compound  space group  system  functional  remark  result  lab value
ordered Ge0.5Sn1.5SiN4  No. 5  +0.75% biaxial strain parallel to (001)  SevenNet-l3i5 (machine-learned potential)  -  cell volume per atom 13 Å3/atom  -
Na3 S1 Se5 Y3  No. 8  P = 4 GPa  PBEsol  -  lowest zone-center optical phonon frequency (negative if imaginary) 81.09 cm⁻¹; average electronic part of the relative permittivity 6.431; polarization-averaged long-wavelength refractive index 2.536  -
C1 Ge3 Si4  No. 38  uniaxial strain ε = -0.8% along [010]  PBEsol  doubtful  DOS near E_F (about ±0.2 eV) 0.134 states/eV per atom  -
TiTaB2  R-3m  on the lattice of TiTaC2  PBEsol  -  DOS near E_F (about ±0.2 eV) 0.309 states/eV per atom; Fermi velocity averaged over the Fermi surface 7.455 10⁵ m/s  -
ordered RuCl2.5Br0.5  No. 38  -1.5% biaxial strain parallel to (001)  PBE+D3(BJ)  -  a-axis length 5.569 Å; lattice parameter b 10.37 Å; unit-cell parameter c 6.256 Å; density 4.221 g cm⁻³; average nearest-neighbor distance ⟨d_NN⟩ 2.368 Å; shortest Br–neighbor distance in the first coordination shell 2.481 Å  -
Cr2 N2 Nb1 W1  No. 129  +1.5% biaxial strain parallel to (100)  MACE-MPA-0 (machine-learned potential)  -  strain-induced change in total energy 5.289 meV per atom; mean in-plane stress (negative in compression) 4.840 GPa  -
CoNiSi4  I41/amd  -1.6% uniaxial strain along [110]  PBE  -  DOS near E_F (about ±0.4 eV) 0.198 states/eV per atom; strain-induced change in total energy 2.256 meV per atom; uniaxial stress (+ tensile, − compressive) -3.288 GPa  -
Al1 Ga2 N3  No. 156  P3m1 configuration, 33% heteroatomic pairs  r2SCAN+rVV10  -  calculated E_g (direct) 2.872 eV  Al1 Ga2 N3 (alloy, P63mc): band gap = 4.09 eV (film, photoluminescence peak)
cubic SrSnO3  Pm-3m  -  PBE  -  total (electronic + ionic) dielectric constant 90  SrSnO3 (Pnma): static permittivity = 12 (ceramic)
F8 Sn1 Ti1  -  isolated sheet  LAK  -  ionization potential 11.3 eV  -
Bi2 S1 Se2  -  isolated sheet  HSEsol  -  electron affinity (EA) 5.1 eV  -
Mn6 O16 S1 Sr4  No. 42  -  PBE+U  -  total magnetic moment per atom 0.0 μ_B/atom  -
ε-InSe  -  -  PBE+D3(BJ)  -  cell volume per atom 29 Å3/atom  -
S1 Se1 Ta1  No. 11  -  LDA  doubtful: it includes the strain energy of another functional's geometry  ΔE relative to the R3m configuration -3.082 meV per atom  -
As2 Fe2 Li1 Zn1  No. 99  uniaxial strain ε = +2% along [001]  PBE  -  DOS near E_F (about ±0.2 eV) 0.610 states/eV per atom; strain-induced change in total energy 2.786 meV per atom; uniaxial stress (+ tensile, − compressive) 2.825 GPa  -
Au1 Rb1  No. 221  same cell size and shape as CsAu  PBE  -  average nearest-neighbor distance ⟨d_NN⟩ 3.784 Å; mean distance between the rubidium site and the 8 closest atoms 3.784 Å  -
MgCdSn2Se4  Cmmm  +1.6% uniaxial strain along [001]  PBE  -  cell volume per atom 25 Å3/atom  -
Hf1 Nb1 O8 Zr2  No. 82  -  MACE-MPA-0 (machine-learned potential)  -  formation enthalpy -3.3 eV per atom  -
hexagonal YAlO3  P63/mmc  -  revPBE  doubtful: it includes the strain energy of another functional's geometry  ΔE relative to I4/mcm 47.66 meV per atom  -
ordered PbHf0.5Zr0.5O3  No. 160  +2.4% biaxial strain parallel to (11-20)  SevenNet-l3i5+D3(BJ) (machine-learned potential)  -  strain-induced change in total energy 10.79 meV per atom; mean in-plane stress (negative in compression) 4.690 GPa  -
ScAl3O6  P-3m1  -1% biaxial strain in the (0001) plane  PBEsol  -  strain-induced change in total energy 2.910 meV per atom; mean in-plane stress (negative in compression) -4.551 GPa  -
orthorhombic ZnSnN2  Pna21  -  WC  -  calculated bandgap energy 0.2 eV  -
O2 Pb1 S1 Ti1  No. 123  P = 5 GPa  HSE06  -  calculated bandgap energy 0.6 eV  -
Br1 Hg1 P1 Sr1  No. 25  uniaxial strain ε = -2% along [010]  PBE+D3(BJ)  -  calculated E_g (direct) 1.012 eV  -
O1 Te2 Y2  No. 187  +2% [0001] uniaxial strain, lateral dimensions fixed  r2SCAN  -  calculated E_g (direct) 1.066 eV  -
Ni3Fe  C2/m  -  PBEsol  -  a-axis length 8.171 Å; lattice parameter b 2.459 Å; unit-cell parameter c 4.278 Å; density 9.098 g cm⁻³; average nearest-neighbor distance ⟨d_NN⟩ 2.458 Å; lattice angle β of the conventional cell 99.95 °  -
Al1 Cu1 P2 Zn1  No. 47  -  PBE  -  N(E_F) 0.400 states/eV per atom  -
In2Ga2P3Sb  Amm2  Pm order  PET-OMat-S+D3(BJ) (machine-learned potential)  -  cell volume per atom 25 Å3/atom  -
rock-salt GeSe  Fm-3m  at 1 GPa  r2SCAN  -  a-axis length 5.590 Å; density 5.763 g cm⁻³; average nearest-neighbor distance ⟨d_NN⟩ 2.795 Å; shortest Se–neighbor distance in the first coordination shell 2.795 Å; longest center-to-vertex distance in the Se coordination polyhedron 2.795 Å; relative volume variation -1.526 %  GeSe (high-temperature cubic B1, Fm-3m) at ambient pressure: a = 5.73 Å; GeSe (orthorhombic, Pnma) at ambient pressure: density = 5.6 g/cm³ (298 K)
Ge2 Mg1 O7 Sn1  No. 5  -  mBJ  -  average electron effective mass 0.41 m_0  -
AlInGa6Sb8  F-43m  -  r2SCAN  -  formation enthalpy -0.2 eV per atom  -
Ba1 O6 Pb1 Sn2  No. 123  -3% [110] uniaxial strain, lateral dimensions fixed  HSE06@PBE  -  calculated E_g (direct) 3.353 eV  -